First-principles data

wurtzite cadmium(II) selenide (No. 186) (r2SCAN+rVV10 optimized structure) was studied in LC-ωPBE, where its calculated Eg equals 6.1 eV. Experiment gives it a band gap of 1.7 eV (300 K).

CsTbCdSe3 (No. 63) was studied in r²SCAN+D3, where its lattice parameter a equals 4.256 Å, its b equals 15.867 Å and its c equals 11.106 Å. When it is measured, a = 4.261, b = 15.832, c = 11.11 Å (153 K, diffraction, on the paper's own axes).

Within BEEF-vdW, kamiokite (Fe2Mo3O8) is found to have a lattice parameter a of 5.840 Å and a c of 10.016 Å. Experiment gives it a = 5.782, c = 10.07 Å (single crystal, 300 K, synchrotron single-crystal XRD).

Ag3CuS2 (No. 141) was studied in BLYP (remark: it relaxed far from the starting structure), where its mean atomic volume equals 23 A^3/atom. As measured, it has a volume of 18.41 Å³/atom (diffraction).

cubic strontium difluoride was studied in LDA, where its TO phonon frequency at Γ equals 236 cm-1. When it is measured, the zone-centre TO phonon is 217 cm⁻¹ (fluorite, F1u mode, infrared).

BaCuSeF (P4/nmm) was studied in AM05, where its lattice parameter a equals 4.182 Å and its c equals 9.089 Å. Experimentally, BaCuSeF (P4/nmm) has a = 4.239, c = 9.122 Å.

Within r²SCAN, zabuyelite (dilithium carbonate) (No. 15) (r2SCAN+rVV10 optimized structure) (remark: of the electrons alone, at long wavelengths) is found to have an index of refraction of 1.53 and a refractive index anisotropy (Δn) of 0.140. As measured, it has a refractive index of 1.43 (monoclinic, at 589 nm, lower of two listed values).

cubic barium titanium oxide (single point on the r2SCAN geometry) was studied in diffusion Monte Carlo, where its cohesive energy (Ec) equals 6.10 eV atom⁻¹.

zinc-blende cadmium(II) telluride (No. 216) was studied in vdW-DF3-opt2 (remark: without LO-TO splitting), where its highest phonon wavenumber at q = 0 (without LO–TO splitting) equals 138 cm-1. In experiments on it, the highest zone-centre phonon is 141 cm⁻¹ (Raman scattering).

rutile iron difluoride was studied in r²SCAN+rVV10, where its elastic constant C33 equals 191 GPa, its elastic constant C44 equals 36.2 GPa and its elastic constant C66 equals 84.5 GPa. Experimentally, it has a C33 of 184 GPa (1.5 K).

Within LDA, Ba6SbB3S12 (P21/c) is found to have a formation energy of -1.5 eV atom⁻¹.

baghdadite (Ca3ZrSi2O9) was studied in revPBE (remark: of the electrons alone, at long wavelengths), where its index of refraction equals 1.80 and its refractive index anisotropy (Δn) equals 0.0341. In the lab, Ca3ZrSi2O9 (P21/c) shows a refractive index of 1.67 (baghdadite, single crystal, at 589 nm, greatest principal value, natural, about 11% Ti on Zr site).

Within PBE, YCd4O(BO3)3 (No. 8) is found to have a formation energy of -2.0 eV atom⁻¹.

Zr5Sn3 (P63/mcm) was studied in r²SCAN, where its cohesive energy (Ec) equals 5.41 eV atom⁻¹.

Within optB86b-vdW, B1 magnesium monoxide is found to have a mean atomic volume of 9 A^3/atom. In experiments on it, the volume is 9.35 Å³/atom (300 K, diffraction).

Within BEEF-vdW, Cr3C2 (Pnma) is found to have a K0 of 316 GPa. Measurements on Cr3C2 (Pnma) find a bulk modulus of 292 GPa (powder, synchrotron XRD in a diamond anvil cell to 44.5 GPa).